{"compound": "Al3P2As", "space_group": "P3m1", "system": "+3.38% shear strain between [11-20] and [1-100]", "method": "PBE+D3", "hole effective mass mh* harmonically averaged over directions [mₑ]": 0.325}
{"compound": "bismuth oxytelluride", "space_group": "R3m", "system": "pressure: 8 GPa", "method": "HSE06@PBE", "theoretical lowest direct bandgap [eV]": 0.805}
{"compound": "ZnMgO2", "space_group": "P3m1", "lab value": "ZnMgO2 (alloy, P63mc): band gap = 4.5 eV (film)", "method": "PBEsol0", "theoretical lowest direct bandgap [eV]": 3.989}
{"compound": "AlGa3O6", "space_group": "Cm", "system": "-1% [010] uniaxial strain", "method": "PBEsol", "maximum first-shell Ga–neighbour separation r_max [angstrom]": 2.057, "mean transverse normal strain [%]": 0.260}
{"compound": "Cu4Zr3Ge2", "space_group": "P-62m", "system": "+1% [1-100] uniaxial strain", "method": "PET-MAD-S 1.6 (machine-learned potential)", "strain energy per atom [meV/atom]": 0.655, "uniaxial stress (tension positive) [GPa]": 1.368}
{"compound": "Ir2WTa", "space_group": "P4/mmm", "method": "PBEsol", "mean density of states in a window of roughly ±0.2 eV centred on EF [states/eV per atom]": 0.628, "mean Fermi velocity ⟨vF⟩ [10⁵ m/s]": 6.210}
{"compound": "CuAu-ordered GaInSb2", "method": "r2SCAN", "cell volume per atom [Å³/atom]": 32.0}
{"compound": "SnPbSc2O6", "space_group": "Pmm2", "method": "PBEsol", "formation energy from the elements [eV/atom]": -2.08}
{"compound": "rock-salt LiCl", "space_group": "Fm-3m", "system": "-0.8% uniaxial strain along [001]", "lab value": "unstrained LiCl (Fm-3m): density = 2.1 g/cm³ (given as relative density)", "method": "PBEsol", "density ρ [g/cm3]": 2.181, "average nearest-neighbour interatomic distance [angstrom]": 2.510, "smallest first-neighbour distance of chlorine [angstrom]": 2.510, "maximum first-shell Cl–neighbour separation r_max [angstrom]": 2.535, "mean transverse normal strain [%]": 0.199}
{"compound": "La2GeI2", "space_group": "R-3m", "method": "LDA (VWN)", "me* [mₑ]": 0.35}
{"compound": "SnAlCu", "space_group": "I4mm", "method": "WC", "mean density of states in a window of roughly ±0.2 eV centred on EF [states/eV per atom]": 0.372, "mean Fermi velocity ⟨vF⟩ [10⁵ m/s]": 11.58}
{"compound": "B1 zirconium(III) nitride", "system": "under biaxial strain of +4.5% in the (110) plane", "method": "vdW-DF", "remark": "without LO-TO splitting", "highest optical phonon frequency at Γ [cm-1]": 428}
{"compound": "MgP2SnS6", "system": "sheet, in-plane strain: +0.8%, biaxial", "method": "PBEsol", "ionization energy [eV]": 5.72}
{"compound": "AlGaIn2N4", "space_group": "Cm", "system": "-1% [100] uniaxial strain", "method": "PBE", "cell length a [angstrom]": 12.24, "b-axis length [angstrom]": 3.368, "c-axis length [angstrom]": 5.862, "density ρ [g/cm3]": 5.913, "average nearest-neighbour interatomic distance [angstrom]": 1.985, "smallest first-neighbour distance of gallium [angstrom]": 1.935}
{"compound": "InCu2Ag", "space_group": "P3m1", "method": "vdW-DF-cx", "mean Fermi velocity ⟨vF⟩ [10⁵ m/s]": 9.521}
{"compound": "V2O5", "space_group": "Cmmm", "system": "on the lattice of Ta2O5", "lab value": "unstrained V2O5 (Pmmn): band gap = 2.17 eV", "method": "r2SCAN", "theoretical band gap [eV]": 0.00}